Calculated properties

At the r2SCAN meta-GGA level, Rb₃K₂AgBi₂ (R3̄m) shows a hole mass (harmonic mean over directions) of 0.881 m_e and a highest zone-centre vibration of the computed cell of 159.8 cm⁻¹.
According to HSE03, V5Zn (Cmmm) has a calculated band gap of 0.00 eV.
According to HSE06 hybrid DFT, FeSi-type PtAl has a volume of 14.5 Å³ per atom.
At the r²SCAN+rVV10 level, BaSrW₂O₈ (I4̄m2) shows a volume of 17.9 Å³ per atom.
According to PET-MAD-S 1.6 (machine-learned potential), Ta₃ZrC₄ (Pmmm) has a shear modulus (Hill average) of 148.0 GPa, a Young's modulus (Hill average) of 369.6 GPa, a Poisson's ratio (Hill average) of 0.249, a longitudinal speed of sound in a polycrystal of 6.011 km/s, a transverse speed of sound in a polycrystal of 3.475 km/s and an elastic Debye temperature of 508.0 K.
At the PBEsol+D3 level, chalcopyrite CuBSe₂ (I4̄2d) (uniaxial strain ∥ [001]: -4.5%) shows a calculated smallest direct gap of 1.260 eV.
In experiments on Ga2Te3 (sphalerite, F-43m), the band gap is 1.35 eV (298 K). According to HISS, Ga₂Te₃ (I4₁md) has a calculated band gap of 1.92 eV.
At the DFT-LDA level, AlScIrPt (F-43m) (on the lattice of MgScIrPt) shows a density of states within about 0.2 eV of the Fermi level of 0.584 states/eV per atom and a mean Fermi velocity of 5.172 10⁵ m/s.
At the r²SCAN+D3(BJ) level, LuSb₂O₄Cl (P4/mmm) ((100) biaxial strain, ε = +0.8%) shows a volume of 15.2 Å³ per atom.
At the GGA-PBEsol level, BaPtAl2 (R3m) shows a resistivity times mean free path, ρλ (mean over directions) of 18.39 10⁻¹⁶ Ω m², a resistivity times mean free path, ρλ (in the basal plane) of 18.87 10⁻¹⁶ Ω m², a resistivity times mean free path, ρλ (along c) of 17.49 10⁻¹⁶ Ω m², a Poisson's ratio (Hill average) of 0.301, a longitudinal speed of sound in a polycrystal of 3.940 km/s and a transverse speed of sound in a polycrystal of 2.104 km/s.
According to DFT-LDA, NbPd₂ (Immm) ((100) biaxial strain, ε = -2%) has a density of states within about 0.2 eV of the Fermi level of 0.621 states/eV per atom and a mean Fermi velocity of 5.031 10⁵ m/s.
According to HSE06 hybrid DFT, β1-Cu₃Al (Fm3̄m) has a volume of 12.5 Å³ per atom.
At the SOGGA level, Cu₂AuAg₆Sn₃ (C2/m) shows an energy of formation of -0.03 eV per atom.
At the r2SCAN meta-GGA level, BaAu₂BP (I4mm) shows a density of 8.310 g/cm³, a mean distance to the nearest neighbour of 2.257 Å, a lattice constant a of 4.215 Å, a lattice constant c of 12.89 Å and a mean distance from the Au site to its 4 nearest neighbours of 2.601 Å.
According to GGA-PBEsol, ZrIrGe (P6̄m2) has a resistivity times mean free path, ρλ (mean over directions) of 10.41 10⁻¹⁶ Ω m², a resistivity times mean free path, ρλ (in the basal plane) of 17.29 10⁻¹⁶ Ω m², a resistivity times mean free path, ρλ (along c) of 5.796 10⁻¹⁶ Ω m², a Poisson's ratio (Hill average) of 0.299, a longitudinal speed of sound in a polycrystal of 5.140 km/s and a transverse speed of sound in a polycrystal of 2.751 km/s.
At the GGA-PBEsol level, W₂MnCr₃ (Amm2) shows an elastic Debye temperature of 443.2 K.
According to r²SCAN+D3(BJ), K2NaRhI4Br2 (C2/m) (remark: without LO-TO splitting) has a top optical phonon of 244 cm⁻¹.
At the SCAN level, LaIrIn2 (Cmcm) shows a density of states within about 0.4 eV of the Fermi level of 0.489 states/eV per atom.
At the GGA-PBEsol level, LiMgSb (P6₃mc) shows a hole mass (harmonic mean over directions) of 0.217 m_e, a shear modulus (Hill average) of 16.75 GPa, a Young's modulus (Hill average) of 43.15 GPa, an elastic constant C11 of 69.53 GPa and an elastic constant C12 of 35.40 GPa.
According to r²SCAN+D3(BJ)-ATM, BaCaLa2O5 (Immm) has a mean electron mass of 0.80 electron masses.
At the r2SCAN meta-GGA level, MgIn₂S₄ (I4̄2m) (cell parameters taken from MgIn₂Se₄) shows a static permittivity of 8.4.
At the HSE06 hybrid DFT level, NdCoSi₃ (I4mm) shows a calculated band gap of 0.00 eV.
In the lab, CdN6 (phase not stated) at ambient pressure shows a density of 3.24 g/cm³ (orthorhombic). At the r2SCAN meta-GGA level, CdN6 (C2) (at 15 GPa) shows a density of 4.432 g/cm³, a mean distance to the nearest neighbour of 1.302 Å and a change in volume of -26.55 %.
According to r2SCAN meta-GGA, La₂CuSi₃ (P6̄m2) (cell parameters taken from La₂AgSi₃) (remark: doubtful) has a density of states within about 0.2 eV of the Fermi level of 0.508 states/eV per atom.
At the r²SCAN+D4 level, antifluorite Mg₂C ((001) biaxial strain, ε = +3%) shows a volume of 14.0 Å³ per atom.
At the r2SCAN meta-GGA level, TeSe₃ (R3̄c) shows a density of 6.021 g/cm³, a mean distance to the nearest neighbour of 2.826 Å, a lattice constant a of 7.075 Å, a lattice constant c of 13.91 Å and a mean distance from the Se site to its 2 nearest neighbours of 2.826 Å.
According to r2SCAN meta-GGA, MgBe3P2N6 (P1) has an energy of formation of -1.18 eV per atom.
At the HISS level, Zn₇Se₃Te₄ (R3m) shows a calculated smallest direct gap of 1.819 eV.
As measured, unstrained Zn2SiO4 (R-3) has a volume of 12.52 Å³/atom (diffraction). According to rigid-ion Morse (force field), Zn₂SiO₄ phase III ((010) biaxial strain, ε = +0.5%) has a volume of 12.2 Å³ per atom.
According to r2SCAN meta-GGA, MgHfSiO5 (Cc) has a lowest optical phonon at the zone centre (negative if imaginary) of 91.80 cm⁻¹, a mean electronic relative permittivity of 3.180 and a long-wavelength refractive index (mean over directions) of 1.783.
According to GGA-PBEsol, Mg₂PdO₄ (Cmmm) has a calculated smallest direct gap of 1.582 eV.
At the GGA-PBEsol level, W2S3O3 (C2/m) shows a bulk modulus of 46 GPa.